Simulation summary

1. cubic perovskite RbMnF3 in Pm-3m: DFT-LDA theoretical widest gap near the Fermi level 2.228 eV, theoretical gap between filled and empty levels 2.228 eV
2. monoclinic HfZrGe2O8 in Pm: DFT (PBEsol) mean distance from Ge to its 7 nearest neighbours 2.178 Å
3. CdSn5O6 in Pmm2, N substituting for O (site 2 of 4), 16.7% N: rVV10 density of states within about 0.4 eV of the Fermi level 0.182 states/eV per atom
4. monoclinic ZrMo2WTe8 in Pm: rVV10 (remark: doubtful: the cell and its end members may not have kept one structure) energy of mixing from ZrMo3Te8 and ZrW3Te8 in the Pm structure -1.614 meV/atom
5. orthorhombic Li4Mg2SiSn in Cmm2, neutral Li vacancy defect (Vac_{Li}) (site 1 of 5), simulation box of 32 atoms: DFT (PBEsol) (remark: doubtful) net spin moment of the cell 0.086 μB, largest spin moment on one atom 0.005 μB
6. tetragonal HfZrSi2SeS in P4mm: DFT (PBEsol) (remark: doubtful) energy of mixing from HfZrSi2S2 and HfZrSi2Se2 in the P4mm structure 10.08 meV/atom
7. fluorite CdF2 in Fm-3m: PBE0@PBE theoretical smallest direct gap 6.462 eV; vs experiment: smallest direct gap 8.7 eV
8. GeSiO4 in P21, (100) surface, 4.3 Å film: HSE06@PBE electron affinity 3.47 eV
9. Ga4TeSeS2, sheet: DFT (PBE) lattice constant a 3.812 Å, lattice constant b 6.560 Å, mean distance to the nearest neighbour 2.425 Å, height between the outermost atoms 5.054 Å, mean distance from Ga to its 4 nearest neighbours 2.479 Å
10. triclinic TaNbTe5Se3 in P1: DFT (PBEsol) density of states within about 0.4 eV of the Fermi level 0.328 states/eV per atom, energy of mixing from TaNbTe8 and TaNbSe8 in the P422 structure -1.783 meV/atom
11. Ga6Te3SeS2, neutral Ga vacancy defect (Vac_{Ga}) (next to 1 Ga and 3 Te) in a sheet, supercell size: 36 atoms, reference: pure elements: DFT (PBEsol) (remark: doubtful) formation energy 1.38 eV
12. tetragonal SiGeC2 in P4/mmm: MACE-MPA-0 (machine-learned potential) volume 9.8 Å³/atom